First-principles data

crystal & space group & system & experimental value & method & calculated band gap [eV] \\
\hline
hexagonal AgAl & #187 & (11-20) facet, 7.4 Å slab & - & PBEsol & 0.00 \\
rhombohedral GaAlO3 & #148 & (11-20) facet, 4.9 Å slab & GaAlO3 (alloy, R-3c): band gap 6.45 eV (film, XPS energy-loss onset) & PBE0@PBE & 4.42 \\